[MACE-MPA-0 (machine-learned potential)] Pt3Se4 in C2/m: enthalpy of formation = -0.19 eV/atom
[HSE06 hybrid DFT] ordered Hf0.75Ti0.25O2 in R-3m, 16 GPa: calculated band gap E_g = 3.69 eV
[PBEsol+DMFT] In2MnZnF6 in Fm-3m, uniaxial strain ε = -2% along [110]: largest lasting magnetic moment of any d shell in the paramagnetic regime = 4.903 μ_B, instantaneous d-shell moment (maximum over sites) = 4.913 μ_B
[HSE06 hybrid DFT] ordered Cd0.75Zn0.25S0.5Te0.5 in R3m, -0.5% (0001) biaxial strain: calculated minimum direct energy gap = 0.933 eV, energy difference ΔE with respect to the unstrained lattice = 0.410 meV/atom, direction-averaged in-plane stress σ_ip (positive for tension) = -0.462 GPa
[PET-OMat-S (machine-learned potential)] ZrCo2Si2 in I4/mmm: volume per atom = 13.6 A^3/atom
[r2SCAN meta-GGA] Ni2SiO4 in Fd-3m, -1% uniaxial strain along [111]: magnetization M = 0.57 Bohr magnetons per atom
[DFT (PBEsol)] Ti3HfC3 in Cmcm: bulk modulus = 213 GPa
[HSE06 hybrid DFT] SrCaS4 in P4/nbm: volumetric mass density = 3.160 g/cc, mean distance to the closest neighbouring atom = 2.400 Å, lattice parameter a = 6.002 Å, c = 7.467 Å, mean radius of the first coordination shell around the sulfur site = 2.087 Å
[PBEsol+SOC] Fe4SnC2Se in P-6m2: magnetization M = 0.58 Bohr magnetons per atom
[PBE+U] V4Zn2O9 in P1: enthalpy of formation = -2.27 eV/atom
[DFT (PBEsol)] ScCdIn2 in P4/mmm, at the lattice parameters of ScZnIn2: calculated band gap E_g = 0.00 eV
[HSE06 hybrid DFT] LaScO3 in P2/c: calculated minimum direct energy gap = 5.102 eV [experiment: LaScO3 (Pnma): band gap = 6.0 eV (onset of optical conductivity)]
[HSE06+D3(BJ)] PtTaS2Se2 in C2/m: calculated band gap E_g = 0.00 eV
[TM] Pt3Fe3Cu2 in Cmmm (remark: doubtful: it includes the strain energy of another functional's geometry): enthalpy of formation = -0.11 eV/atom
[HSE06 hybrid DFT] LaH3 in P63/mmc: volume per atom = 12.2 A^3/atom
[r2SCAN meta-GGA] La3Ru2Pb3 in C2/m: volumetric mass density = 9.538 g/cc, mean distance to the closest neighbouring atom = 2.799 Å, lattice parameter a = 17.07 Å, lattice parameter b = 4.910 Å, c = 5.189 Å, β (conventional cell) = 96.73 °
[MACE-MPA-0 (machine-learned potential)] Hf4VMoN4 in Cm: lowest optical-branch frequency at the BZ center (negative for an imaginary mode) = 96.21 cm⁻¹
[rVV10] LaAg2BiO2Se2 in P4mm (remark: doubtful: it includes the strain energy of another functional's geometry): enthalpy of formation = -1.39 eV/atom
[HSE06 hybrid DFT] CaPdSi2Ge in I4mm: volume per atom = 18.3 A^3/atom
[rMS-RPBEl] HfZn7 in Fm-3m: volume per atom = 15.8 A^3/atom
[MACE-MPA-0 (machine-learned potential)] Hf3O5 in C2/c (remark: without LO-TO splitting): maximum zone-center phonon frequency (no LO-TO splitting) = 490 cm⁻¹
[DFT (PBEsol)] Pb3SnSe4 in R-3m: enthalpy of formation = -0.52 eV/atom
[TM] ordered Cd0.5Hg0.5Se in P4/mmm, 0.5 GPa: electronic DOS in a window of about ±0.4 eV centered on the Fermi energy = 0.393 states/eV per atom
[HISS+SOC] CdHg3Te4 in I-42m, +1% biaxial strain in the (100) plane: calculated minimum direct energy gap = 0.292 eV, energy difference ΔE with respect to the unstrained lattice = 1.339 meV/atom, direction-averaged in-plane stress σ_ip (positive for tension) = 0.560 GPa
[DFT-LDA] Ba3CdO4 in Cmmm: Voigt–Reuss–Hill shear modulus = 27.93 GPa, Hill Young's modulus E_H = 74.27 GPa, VRH Poisson's ratio = 0.330, longitudinal wave speed c_L in a polycrystal = 4.055 km s⁻¹, polycrystalline transverse sound velocity = 2.044 km s⁻¹
[rVV10] CIN in Pmmn: volume per atom = 25.6 A^3/atom
[PET-MAD-S 1.6 (machine-learned potential)] Hf3Zr2TiAu6 in Cmm2: Voigt–Reuss–Hill shear modulus = 56.84 GPa, Hill Young's modulus E_H = 148.2 GPa, VRH Poisson's ratio = 0.304, longitudinal wave speed c_L in a polycrystal = 3.788 km s⁻¹, polycrystalline transverse sound velocity = 2.010 km s⁻¹, Debye temperature from elastic constants = 249.9 K
[HSE06+D3(BJ)] HfTaSnSe6 in Cm (remark: doubtful: it includes the strain energy of another functional's geometry): enthalpy of formation = -0.90 eV/atom
[rVV10] C5H4N2O3Te2 in P-1 (remark: doubtful: the cell isn't fully relaxed): enthalpy of formation = -0.29 eV/atom
[SevenNet-0 (machine-learned potential)] Mg2ScSbO6 in R3 (remark: without LO-TO splitting): maximum zone-center phonon frequency (no LO-TO splitting) = 681 cm⁻¹
[PET-OMat-S (machine-learned potential)] Bi2Te3 in Fdd2 (remark: doubtful: it relaxed to a cell whose proportions differ from the given one's by over 8%): volume per atom = 39.1 A^3/atom [experiment: Bi2Te3 (R-3m): volume = 33.87 Å³/atom (diffraction)]
[HSE06 hybrid DFT] monoclinic Cu2SiS3 in Cc, +1.5% biaxial strain in the (001) plane: calculated minimum direct energy gap = 2.498 eV, reciprocal of the direction-averaged inverse hole effective mass = 0.853 mₑ, energy difference ΔE with respect to the unstrained lattice = 3.821 meV/atom, direction-averaged in-plane stress σ_ip (positive for tension) = 2.244 GPa [experiment: unstrained Cu2SiS3 (Cc): band gap = 2.56 eV (powder)]